We ran DFT (r2SCAN) on GdTa₇O₁₉ in P6̄c2 and found that its energy of formation is -3.20 eV/atom. We ran r2SCAN+U on MnTi₂O₅ in P1̄ and found that its density is 4.38 g/cm³ and its energy above competing phases is 29 meV/atom. When LiInSi in F4̄3m is calculated with Meep, on r2SCAN with the gap of HSE06, the wire-grid extinction ratio at 365 nm is 51.3 dB and the wire-grid transmittance at 365 nm is 55 %. We ran r2SCAN, from the optical spectrum on Cu₃GaS₄ in P4̄3m and found that its plasma energy of the free electrons is 3.64 eV. We ran hybrid DFT (HSE06) on LaAgO₂ in R3̄m and found that its calculated band gap is 4.23 eV. We ran at 0 K, r2SCAN on CaGaTiN₃ in Cc and found that its largest clamped Pockels coefficient r is 4.49 pm/V, its largest clamped n³r over the permittivity along the field is 4.66 pm/V and its clamped n³r in the best direction is 62.9 pm/V. We ran DFT (r2SCAN) on YSnI in P4/nmm and found that its density is 5.91 g/cm³, its energy above competing phases is 101 meV/atom, its cohesive energy is 3.90 eV/atom and its states at Fermi level is 0.26 per eV per atom. We ran r2SCAN+rVV10 on the (11-22) surface of Ag2Sn in P-3m1 and found that its work function is 4.24 eV. We ran r2SCANh on Ru2SiO4 in Fd-3m and found that its calculated band gap is 1.18 eV. When the (110) surface of CeZr2GeO8 in I-42m is calculated with DFT (r2SCAN), the surface energy is 1.30 J/m2. When NF3 in Fd-3 (element: F) is calculated with the Bethe-Salpeter equation for an X-ray absorption spectrum (on r2SCAN's bands), the cross-section at the first peak of the F K edge by the Bethe-Salpeter equation is 4.82 Mb. When kesterite Cu₂ZnSiS₄ is calculated with hybrid DFT (HSE06), the volume is 18.3 Å³/atom. As measured, Cu2ZnSiS4 (Pmn21) has a volume of 18.26 Å³/atom (296 K, diffraction).